First-principles data

compound	space group	case	functional	volume per atom [Å³ per atom]	experiment
rosiaite-type lead metaantimonate	-	+2.4% biaxial strain in the (10-10) plane	DFT (PBEsol)	15.1	unstrained PbSb2O6 (P-31m): volume 14.49 Å³/atom (diffraction)
hcp Sc	P63/mmc	-	DFT (PBE)	24.6	volume 24.81 Å³/atom (diffraction)